1. LaHO2 (P21/m), -1.5% biaxial strain in the (001) plane: r2SCAN volume 13.1 Å³/atom
2. CrFe3O6 (R3, no. 146), -2% biaxial strain in the (0001) plane: PBE volume 9.8 Å³/atom
3. ordered Ta0.5Nb0.5W (C2/m, no. 12), C2/m order with 67% unlike pairs: PET-OMAD-S (machine-learned potential) volume 16.5 Å³/atom
4. TaMoGe2Si2 (Cm): PBE volume 15.2 Å³/atom
5. Ag2MgC2O6 (R-3, no. 148): PBEsol volume 10.9 Å³/atom
6. WCrGe2Si2 (Amm2, no. 38), +1% biaxial strain in the (100) plane: PBE volume 14.1 Å³/atom
7. fcc Cu: PBEsol volume 11.4 Å³/atom; vs experiment: volume = 11.79 Å³/atom (293 K, diffraction)
8. rock-salt YSb (Fm-3m): PET-OMat-S (machine-learned potential) volume 29.9 Å³/atom; vs experiment: volume = 29.28 Å³/atom (diffraction)